We ran DFT-r2SCAN on tetragonal CoPd2AuIn2 [P-4m2] and found that its magnetic moment is 0.31 μB per atom.
When CoInNi4 [Pm] is calculated with DFT (LDA), the magnetic moment is 0.50 μB per atom.
When FePt4Zn [P4/mmm] is calculated with PBEsol+SOC, the magnetic moment is 0.58 μB per atom.
When CdMnOS [P4/nmm] (on the lattice of CdCoOS) is calculated with DFT-r2SCAN, the magnetic moment is 1.14 μB per atom.
When tetragonal MnPd8 [I4/mmm] (-0.5% biaxial strain in the (110) plane) is calculated with DFT-r2SCAN, the magnetic moment is 0.76 μB per atom.
We ran DFT-HSE06 on RbCuCrTe2 [I-4m2] and found that its magnetic moment is 0.80 μB per atom.
We ran DFT-r2SCAN on cubic MnHg3Se4 [P-43m] (spins ferromagnetic) and found that its magnetic moment is 0.62 μB per atom.
When gamma-manganese sulfide [P6_3mc] is calculated with BLYP (remark: not the ground state), the magnetic moment is 2.49 μB per atom.
When tetragonal CsRbIrCl4Br2 [I-4m2] (+2.4% biaxial strain in the (001) plane) is calculated with DFT-r2SCAN, the magnetic moment is 0.11 μB per atom.
When hexagonal UIr3B2 [P6/mmm] (+1% uniaxial strain along [0001]) is calculated with DFT-PBEsol, the magnetic moment is 0.31 μB per atom.
We ran DFT-PBEsol on monoclinic GdY3Al4O12 [Pm] (on the lattice of GdY3Sc4O12) and found that its magnetic moment is 0.35 μB per atom.
When tetragonal UAsTe [P4/nmm] (+4.5% biaxial strain in the (001) plane) is calculated with AM05, the magnetic moment is 0.71 μB per atom. Experimentally, unstrained UAsTe (I4/mmm) has a saturation moment per atom of 0.43 μB (magnetization).
We ran DFT (LDA) on tetragonal WMn2In [P4/mmm] and found that its magnetic moment is 0.19 μB per atom.
When SrInVF6 [P312] is calculated with DFT-r2SCAN, the magnetic moment is 0.22 μB per atom.
We ran DFT-PBEsol on CsTiI3 [P63/mmc] (+2% biaxial strain in the (10-10) plane, other dimensions held) and found that its magnetic moment is 0.28 μB per atom.
We ran PBEsol+SOC on A-type terbium(III) oxide (+1% biaxial strain in the (0001) plane) and found that its magnetic moment is 2.37 μB per atom.
We ran HSE12s on cubic Fe13Ge3 [Pm-3m] (-3% uniaxial strain along [111]) and found that its magnetic moment is 2.30 μB per atom.
We ran HISS on rhombohedral FeInF6 [R-3m] (remark: not the ground state) and found that its magnetic moment is 0.62 μB per atom.
We ran BLYP on tetragonal Tl2MnSnTe4 [I-42m] and found that its magnetic moment is 0.00 μB per atom.
We ran DFT-r2SCAN on cubic TaFe4Hg [F-43m] and found that its magnetic moment is 1.40 μB per atom.
When hexagonal PtNi7 [P-6m2] (+1% uniaxial strain along [11-20]) is calculated with DFT-PBEsol, the magnetic moment is 0.60 μB per atom.
When tetragonal V4MnIr5 [P4/mmm] is calculated with optB88-vdW (remark: doubtful: the result may owe much to the strain of another method's geometry), the magnetic moment is 0.38 μB per atom.
When tetragonal Mn5FeCo4 [P4/mmm] is calculated with rev-vdW-DF2+SOC, the magnetic moment is 1.89 μB per atom.
When tetragonal InCuFe2S4 [I-42m] (-0.75% biaxial strain in the (001) plane) is calculated with DFT-PBEsol, the magnetic moment is 0.00 μB per atom.
We ran r2SCAN+D3(BJ) on C10H2CuF12O4 [P-1] (at 4 GPa) and found that its magnetic moment is 0.03 μB per atom.
We ran DFT-r2SCAN on monoclinic FeCo3Si2 [C2/m] (at 2.5 GPa) and found that its magnetic moment is 0.96 μB per atom.
We ran DFT-r2SCAN on epsilon-tricobalt nitride (spins alternating (0001) planes) and found that its magnetic moment is 0.00 μB per atom.
When tetragonal NdIrSb [I4_1md] is calculated with PBEsol+SOC, the magnetic moment is 1.03 μB per atom.
When anti-ThCr2Si2-type Gd2BiO2 (+1.5% shear strain between [100] and [001]) is calculated with BEEF-vdW, the magnetic moment is 2.79 μB per atom.
We ran optB88-vdW on Hf3Pt2FeAl3 [P-62m] and found that its magnetic moment is 0.10 μB per atom.
When trigonal CrIrGa [P3m1] is calculated with DFT-r2SCAN, the magnetic moment is 1.06 μB per atom.
When monoclinic NiFe2Se4 [C2/m] (-2.25% biaxial strain in the (001) plane) is calculated with DFT-PBEsol, the magnetic moment is 0.19 μB per atom.